Q: What does PBEsol+D3 give for monoclinic Sb4STe5 (space group Pm, no. 6)?
A: The volume is 30.0 Å³ per atom.

Q: What does PET-OMat-S+D3(BJ) (machine-learned potential) give for trigonal MgZn3O4 (space group P3m1, no. 156) ((0001)-plane biaxial strain: +2%)?
A: The volume is 12.3 Å³ per atom.

Task: estimate the MACE-MPA-0+D3(BJ) (machine-learned potential) result for trigonal BiSb5Te6 (space group P3m1, no. 156).
Answer: volume 31.7 Å³ per atom

Measurements on K2Te (Fm-3m) at ambient pressure find a volume of 45.15 Å³/atom (diffraction).
Task: estimate the PBEsol result for K2Te (space group Fm-3m) (at 2 GPa).
Answer: volume 39.7 Å³ per atom

Task: estimate the PET-MAD-S 1.6 (machine-learned potential) result for inverse perovskite LiBaF3.
Answer: volume 12.6 Å³ per atom

Q: What does PBE give for LiPbAs (space group P42/mmc)?
A: The volume is 28.8 Å³ per atom.

Task: estimate the RPBE result for Hf2Zr3O10 (space group R-3m).
Answer: volume 11.3 Å³ per atom

Q: What does r2SCAN give for tetragonal PbSi2N4 (space group I-42d, no. 122)?
A: The volume is 11.7 Å³ per atom.

Task: estimate the PBE result for trigonal ReRu (space group P-3m1, no. 164).
Answer: volume 14.3 Å³ per atom

Q: What does PBEsol give for orthorhombic TiTaAl6 (space group Cmmm, no. 65) ((001)-plane biaxial strain: -3%)?
A: The volume is 14.8 Å³ per atom.

Q: What does PBEsol give for zinc-blende GaSb (space group F-43m, no. 216)?
A: The volume is 28.5 Å³ per atom.

Task: estimate the r2SCAN result for CdZn2O3 (space group Imm2) (+1.5% biaxial strain in the (001) plane).
Answer: volume 13.2 Å³ per atom